Calculated properties

Compound	Symmetry	System	experimental value	Method	Remark	Result
Mo2WTa	Cmmm, No. 65	-	-	r²SCAN	-	lattice parameter a 3.187 Å; b lattice parameter 4.537 Å; lattice parameter c 8.975 Å; calculated density 14.25 g cm⁻³; mean NN distance 2.728 Å
gamma-InSe	R3m, No. 160	-	a = 4 Å (rhombohedral, X-ray diffraction), density 5.59 g/cm³ (rhombohedral)	r²SCAN+D3(BJ)	-	lattice parameter a 4.023 Å; lattice parameter c 25.32 Å; calculated density 5.441 g cm⁻³; mean NN distance 2.645 Å; minimum first-shell distance around In 2.644 Å; longest In–X distance (X = first-shell neighbor) 2.787 Å
Al2Ir3Sc	P4/mmm, No. 123	-	-	r²SCAN	-	lattice parameter a 3.050 Å; lattice parameter c 9.309 Å; calculated density 12.95 g cm⁻³; mean NN distance 2.628 Å
Sc2NiIn	P4/mmm	-	-	r²SCAN	-	lattice parameter a 3.233 Å; lattice parameter c 7.250 Å; calculated density 5.773 g cm⁻³; mean NN distance 2.834 Å
GaInCdSe2Te2	C2, No. 5	at 4 GPa	-	r²SCAN	-	lattice parameter a 8.305 Å; b lattice parameter 11.11 Å; lattice parameter c 5.950 Å; calculated density 5.925 g cm⁻³; mean NN distance 2.514 Å; minimum first-shell distance around Ga 2.410 Å
Ge3O4	P21/c	-	-	r²SCAN+rVV10	doubtful	lattice parameter a 7.501 Å
MgPb2SSe2	Imm2, No. 44	under uniaxial strain of +1.5% in the [100] direction	-	r²SCAN	-	lattice parameter a 4.153 Å; b lattice parameter 5.949 Å; lattice parameter c 12.52 Å; calculated density 6.749 g cm⁻³; mean NN distance 2.848 Å; minimum first-shell distance around S 2.670 Å
SnMgO3	P2_1/m, No. 11	ε_biax = +1.5% in the (001) plane	-	r²SCAN+D3(BJ)	-	lattice parameter a 5.779 Å; b lattice parameter 3.281 Å; lattice parameter c 7.749 Å; calculated density 4.595 g cm⁻³; mean NN distance 1.970 Å; minimum first-shell distance around O 1.943 Å
YNi4Sn	Cmmm	-	-	r²SCAN	-	lattice parameter a 5.012 Å; b lattice parameter 8.810 Å; lattice parameter c 4.075 Å; calculated density 8.166 g cm⁻³; mean NN distance 2.524 Å; mean interatomic distance between nickel and its 8 nearest neighbouring atoms 2.530 Å
RbSiH2	C2	-1% biaxial strain in the (100) plane	-	r²SCAN	-	lattice parameter a 11.74 Å; b lattice parameter 5.421 Å; lattice parameter c 7.906 Å; calculated density 2.004 g cm⁻³; mean NN distance 1.867 Å; minimum first-shell distance around Si 1.536 Å
YHOSe	P2_1/m, No. 11	ε_biax = -3% in the (001) plane	-	HSE	-	lattice parameter a 5.527 Å; b lattice parameter 3.879 Å; lattice parameter c 6.551 Å; calculated density 4.741 g cm⁻³; mean NN distance 1.754 Å; minimum first-shell distance around Se 2.754 Å
ScK2CsP2O8	P-3m1, No. 164	under uniaxial strain of +1.2% in the [11-20] direction	unstrained ScK2CsP2O8 (P-3m1): a = 5.484, c = 7.916 Å (293 K, diffraction)	r²SCAN	-	lattice parameter a 5.515 Å; lattice parameter c 7.817 Å; calculated density 3.572 g cm⁻³; mean NN distance 1.862 Å; minimum first-shell distance around Sc 2.091 Å; longest Sc–X distance (X = first-shell neighbor) 2.109 Å
AlGaB2N4	Amm2, No. 38	-	-	r²SCAN	-	lattice parameter a 2.813 Å; b lattice parameter 5.621 Å; lattice parameter c 8.345 Å; calculated density 4.389 g cm⁻³; mean NN distance 1.696 Å; minimum first-shell distance around Ga 1.885 Å
AgRh2Ca2	C2/m, No. 12	-	-	r²SCAN	-	lattice parameter a 7.012 Å; b lattice parameter 8.626 Å; lattice parameter c 4.583 Å; calculated density 6.229 g cm⁻³; mean NN distance 2.708 Å; mean interatomic distance between rhodium and its 10 nearest neighbouring atoms 2.910 Å
AlTa8	I4/mmm, No. 139	-	-	r²SCAN	-	lattice parameter a 9.680 Å; lattice parameter c 3.426 Å; calculated density 15.25 g cm⁻³; mean NN distance 2.839 Å
LaYGaAl	F-43m	-	-	r²SCAN	-	lattice parameter a 7.380 Å; calculated density 5.362 g cm⁻³; mean NN distance 3.196 Å
GaCsPH	P3m1, No. 156	-	-	r²SCAN	-	lattice parameter a 3.999 Å; lattice parameter c 6.646 Å; calculated density 4.232 g cm⁻³; mean NN distance 2.113 Å
Au2LaSrP2	P-3m1, No. 164	under uniaxial strain of -1.2% in the [11-20] direction	-	r²SCAN	-	lattice parameter a 4.296 Å; lattice parameter c 8.608 Å; calculated density 8.304 g cm⁻³; mean NN distance 2.726 Å; minimum first-shell distance around La 3.197 Å; longest La–X distance (X = first-shell neighbor) 3.292 Å
CaZnF4	I41/a	-	a = 5.279, c = 11.021 Å (scheelite)	r²SCAN	-	lattice parameter a 5.257 Å; lattice parameter c 10.99 Å; calculated density 3.970 g cm⁻³; mean NN distance 1.993 Å
Cd4Hg2STe5	P3m1	-2% biaxial strain in the (0001) plane	-	r²SCAN	-	lattice parameter a 4.479 Å; lattice parameter c 22.71 Å; calculated density 6.401 g cm⁻³; mean NN distance 2.747 Å; minimum first-shell distance around S 2.535 Å; longest S–X distance (X = first-shell neighbor) 2.671 Å
MoTiGeC3	P3m1, No. 156	-	-	r²SCAN	-	lattice parameter a 3.345 Å; lattice parameter c 15.66 Å; calculated density 5.525 g cm⁻³; mean NN distance 2.006 Å; minimum first-shell distance around Ge 1.988 Å; longest Ge–X distance (X = first-shell neighbor) 2.085 Å
Cu4Ca2Te3Se	Cm, No. 8	at 6 GPa	-	HSE	-	lattice parameter a 15.76 Å; b lattice parameter 4.201 Å; lattice parameter c 7.268 Å; calculated density 6.252 g cm⁻³; mean NN distance 2.587 Å; minimum first-shell distance around Cu 2.447 Å
Cd2MgO3	P-3m1, No. 164	-	-	r²SCAN	-	lattice parameter a 3.202 Å; lattice parameter c 8.027 Å; calculated density 6.923 g cm⁻³; mean NN distance 2.249 Å; minimum first-shell distance around Mg 2.166 Å; longest Mg–X distance (X = first-shell neighbor) 2.166 Å
Ir3Mg	Imm2, No. 44	-	-	r²SCAN	-	lattice parameter a 2.748 Å; b lattice parameter 8.797 Å; lattice parameter c 4.760 Å; calculated density 17.34 g cm⁻³; mean NN distance 2.662 Å; mean interatomic distance between magnesium and its 12 nearest neighbouring atoms 2.737 Å